Calculated properties

PBE predicts that L12 Pt3Zn in Pm-3m (+3% uniaxial strain along [001], other dimensions held) (remark: doubtful) has an average vF of 3.927 10⁵ m/s. r2SCAN gives In2NAs in R3m (remark: doubtful) an average vF of 3.629 10⁵ m/s. SCAN gives hcp tin in P63/mmc (remark: doubtful) an average vF of 12.95 10⁵ m/s. r2SCAN+D3(BJ) gives CuGaO2 in I4mm (at 8 GPa) an average vF of 4.726 10⁵ m/s. PBEsol predicts that L12 PdFe3 in Pm-3m (remark: doubtful) has an average vF of 2.955 10⁵ m/s. LDA gives EuAu3 in Fm-3m an average vF of 2.732 10⁵ m/s and a largest on-site spin moment of 6.545 Bohr magnetons. PBEsol+D3(BJ) predicts that AuSbS2 in C2/m (remark: doubtful) has an average vF of 8.254 10⁵ m/s. revPBE predicts that B2 CuPd has an average vF of 3.733 10⁵ m/s. PBEsol gives B1 cadmium telluride (biaxially strained by -0.5% in the (001) plane) an average vF of 5.656 10⁵ m/s, an energy relative to the unstrained structure of 0.569 meV/atom and a ⟨σ∥⟩ (tension positive) of -0.578 GPa. WC gives fcc actinium (remark: doubtful) an average vF of 3.538 10⁵ m/s. r2SCAN gives AuInSe2 in P3m1 (remark: doubtful) an average vF of 3.961 10⁵ m/s. LDA predicts that InAlNSb in P3m1 (remark: doubtful) has an average vF of 3.984 10⁵ m/s. r2SCAN predicts that Heusler FeCo2In in Fm-3m has an average vF of 4.240 10⁵ m/s and a largest on-site spin moment of 3.001 Bohr magnetons. PBEsol gives NiCu in Pm-3m an average vF of 2.200 10⁵ m/s and a largest on-site spin moment of 0.190 Bohr magnetons. revPBE gives In2SbBi in P4mm (at 1.5 gigapascals) (remark: doubtful) an average vF of 6.653 10⁵ m/s. PBEsol gives NbMo2 in P-3m1 (remark: doubtful) an average vF of 7.576 10⁵ m/s. LDA predicts that AuSn2 in Fm-3m (in the IrSn2 lattice) (remark: doubtful) has an average vF of 9.946 10⁵ m/s. WC predicts that Ag (elemental silver) has an average vF of 14.41 10⁵ m/s, a G_VRH of 34.01 GPa, a VRH Young's modulus of 93.03 GPa, an elastic stiffness c11 of 137.5 GPa, an elastic stiffness c12 of 106.9 GPa and an elastic stiffness c44 of 57.52 GPa. Experiment gives it a shear modulus of 29 GPa (fcc), a Young's modulus of 76 GPa (fcc), a C11 of 120 GPa (fcc, single crystal, 298 K), a C12 of 89.7 GPa (fcc, single crystal, 298 K) and a C44 of 46.1 GPa (A1, single crystal, 298 K, adiabatic). RPBE gives NbN (niobium mononitride) in Fm-3m (remark: doubtful) an average vF of 7.996 10⁵ m/s. PBEsol gives LiRh in P-6m2 (biaxially strained by -2% in the (0001) plane) an average vF of 4.706 10⁵ m/s, an energy relative to the unstrained structure of 15.19 meV/atom and a ⟨σ∥⟩ (tension positive) of -9.644 GPa. r2SCAN gives FePt2Ni in P4/mmm (biaxially strained by +1% in the (110) plane) (remark: doubtful) an average vF of 4.389 10⁵ m/s. PBEsol gives AgCuIn in R3m an average vF of 10.69 10⁵ m/s. PBE gives ordered Al0.5In0.5 in P-6m2 (remark: doubtful) an average vF of 15.21 10⁵ m/s. LAK predicts that D022 vanadium trialuminide has an average vF of 2.271 10⁵ m/s. PBEsol gives NaBiTe2 in P4/mmm (remark: doubtful) an average vF of 3.422 10⁵ m/s. PBE predicts that HoAs (holmium arsenide) in Fm-3m (biaxially strained by -3% in the (110) plane) (remark: not the ground state) has an average vF of 0.305 10⁵ m/s and a largest on-site spin moment of 3.746 Bohr magnetons. PBE gives Heusler TiCo2Sn in Fm-3m (at 1.5 gigapascals) an average vF of 3.365 10⁵ m/s, a largest on-site spin moment of 1.046 Bohr magnetons, a ħω_p (directional average) of 2.699 eV and an orientationally averaged ρλ figure of merit of 26.80 10⁻¹⁶ Ω m². When TiCo2Sn (Fm-3m) at ambient pressure is measured, the ordered moment is 1.03 μB (for Co, Moment per Co). PBEsol predicts that PtNiGeSi in P4mm has an average vF of 6.291 10⁵ m/s. r2SCAN gives AuCu3-type lanthanum tristannide an average vF of 6.558 10⁵ m/s. LDA predicts that rock-salt ZnS in Fm-3m has an average vF of 4.242 10⁵ m/s. LDA predicts that La3Sc in Imm2 (uniaxially strained by +1.2% along [010]) has an average vF of 1.872 10⁵ m/s. PBE gives Pb2Al in I4/mmm (remark: doubtful) an average vF of 9.008 10⁵ m/s.